cubic CsMgPO4·6H2O by DFT (r2SCAN) → formation energy from the elements -1.53 eV/atom
cubic K2PtF6 (space group Fm-3m, No. 225) by r2SCAN+rVV10 → formation energy from the elements -2.39 eV/atom [lab value: K2PtF6 (P-3m1): formation enthalpy = -2055 kJ/mol (at 298 K, by solution calorimetry)]
cubic ThAu2Sn (space group Fm-3m, No. 225) by DFT (PBE) → formation energy from the elements -0.65 eV/atom
Rb3MgH5 (space group I4/mcm) by DFT (r2SCAN) → formation energy from the elements -0.30 eV/atom
tetragonal ThTcRuP2 (space group P4/nmm, No. 129) by DFT (r2SCAN) → formation energy from the elements -1.02 eV/atom
orthorhombic FeBrCl (space group P2221, No. 17) by DFT (r2SCAN) → formation energy from the elements -0.86 eV/atom
trigonal Ti2Cd4N (space group P-3m1, No. 164) by DFT (r2SCAN) → formation energy from the elements -0.65 eV/atom
ScOsSi (space group P-62m) by DFT (PBEsol) → formation energy from the elements -0.86 eV/atom
rhombohedral NaPaO3 (space group R-3, No. 148) by r2SCAN+rVV10 → formation energy from the elements -3.25 eV/atom
tetragonal USbAs (space group P4/nmm, No. 129) by DFT (r2SCAN) → formation energy from the elements -0.78 eV/atom
hexagonal GdMg2 (space group P63/mmc, No. 194) by DFT (r2SCAN) → formation energy from the elements -0.11 eV/atom
La2C2Te (space group C2/c) by r2SCAN+rVV10 → formation energy from the elements -0.99 eV/atom
trigonal LiPd2H (space group P-3m1, No. 164) by DFT (r2SCAN) → formation energy from the elements -0.21 eV/atom
rhombohedral MoB2 by DFT (r2SCAN) → formation energy from the elements -0.45 eV/atom [lab value: MoB2 (hexagonal, P6/mmm): formation enthalpy = -0.333 eV/atom (298 K)]
rhombohedral Y3Te2Se2 (space group R-3m, No. 166) by optB86b-vdW → formation energy from the elements -1.60 eV/atom
CuAu-ordered CuAlSe2 (space group P-4m2, No. 115) by HSE06+D3 → formation energy from the elements -0.74 eV/atom
tetragonal Na2BaPbS4 (space group I-42m, No. 121) by r2SCAN+rVV10 → formation energy from the elements -1.24 eV/atom
ScSbO4 (space group I41md) by DFT (r2SCAN) → formation energy from the elements -2.53 eV/atom
orthorhombic TlPbI3 (space group Cmcm, No. 63) by r2SCAN+rVV10 → formation energy from the elements -0.73 eV/atom
hexagonal Zr3Tc2Ga3B (space group P63/mcm, No. 193) by DFT (r2SCAN) → formation energy from the elements -0.61 eV/atom
neighborite (NaMgF3) by DFT (r2SCAN) → formation energy from the elements -3.51 eV/atom [lab value: formation enthalpy = -1702 kJ/mol (powder, 298 K, precipitation calorimetry)]
monoclinic Tl4Al2O5 (space group C2, No. 5) by hybrid DFT (HSE06) → formation energy from the elements -1.67 eV/atom
IrTeI (space group P3m1) by vdW-DF-cx → formation energy from the elements -0.11 eV/atom
tetragonal UW2Si2C (space group P4/mmm, No. 123) by DFT (r2SCAN) → formation energy from the elements -0.31 eV/atom
BaZnBr4 (space group Pnna) by DFT (r2SCAN) → formation energy from the elements -1.80 eV/atom
HfGe2 (space group Cmcm) by DFT (r2SCAN) → formation energy from the elements -0.48 eV/atom
PtSi39 (space group I-4), no spin by DFT (r2SCAN) → formation energy from the elements 0.01 eV/atom
orthorhombic V3GeC (space group Cmcm, No. 63) by DFT (r2SCAN) → formation energy from the elements -0.54 eV/atom
tetragonal LaPtGe (space group I41md, No. 109) by r2SCAN+rVV10 → formation energy from the elements -1.19 eV/atom
hexagonal SrPd5 (space group P6/mmm, No. 191) by DFT (r2SCAN) → formation energy from the elements -0.38 eV/atom
tetragonal LuPt2Si2 (space group P4/nmm, No. 129) by DFT (r2SCAN) → formation energy from the elements -1.08 eV/atom
HgTaSeS (space group P3m1) by r2SCAN+rVV10 → formation energy from the elements -0.79 eV/atom